| Formula | Symmetry | Case | Method | Remark | Theoretical lowest direct band-gap energy E_dir [eV] | measured |
|---|---|---|---|---|---|---|
| Sc5AlN6 | C2/m | (100) surface, 20.1 Å film | PW91 | doubtful: the gap is so narrow that the bands may be crossed or inverted | 0.090 | - |
| rhombohedral CaCN2 | R-3m, No. 166 | (11-20)-oriented surface, 3.7 Å film | HSE06@PBE | - | 4.590 | - |
| rock-salt RbBr | Fm-3m | - | PBEsol | - | 4.218 | band gap 7.2 eV |
| monoclinic Ga2GeSiO7 | Cm, No. 8 | - | HSE06@PBE | - | 4.233 | - |
| rhombohedral ordered LiCl0.6Br0.4 | R-3m, No. 166 | (11-20)-oriented surface, 5.4 Å film | HSE06 | - | 5.390 | - |
| m-HfO2 | - | (010)-oriented surface, 5.2 Å film | HSE06 | - | 3.100 | bulk HfO2 (monoclinic, P21/c): smallest direct gap 5.61 eV (powder, 300 K, diffuse reflectance) |
| orthorhombic ZnHgCdTe3 | Imm2, No. 44 | (010)-oriented surface, 9.0 Å film | PBEsol | - | 1.158 | - |
| orthorhombic ordered Ge0.5Si0.5O2 | C2221, No. 20 | - | HSE06@PBE | - | 6.142 | - |